Computed values

formula & space group & system & theory & remark & highest zone-center phonon frequency [cm-1] & measured \\
\hline
Hf2Ta3Pt & R-3m & - & rev-vdW-DF2 & without LO-TO splitting & 244 & - \\
Mg₂CaSbAs & P3m1 & - & r²SCAN & without LO-TO splitting & 270 & - \\
Cs₄SiGeS₆ & Cm & at p = 2 GPa & GGA-PBEsol & without LO-TO splitting & 585 & - \\
Sr₂NaO₆I & R-3 & - & r2SCAN+D4 & without LO-TO splitting & 739 & Sr2NaO6I (P21/c): highest zone-centre phonon 725 cm⁻¹ (powder, Raman spectroscopy) \\
ZnHg₂CdTe₄ & Pmm2 & - & MACE-MPA-0 (machine-learned potential) & without LO-TO splitting & 153 & - \\
ZrLa₂SrO₆ & R-3 & - & r²SCAN & without LO-TO splitting & 653 & - \\
RhWTi₂ & P4/mmm & - & PET-OMat-S (machine-learned potential) & without LO-TO splitting & 315 & - \\
YAgSSe & Cmm2 & - & MACE-MPA-0 (machine-learned potential) & without LO-TO splitting & 274 & - \\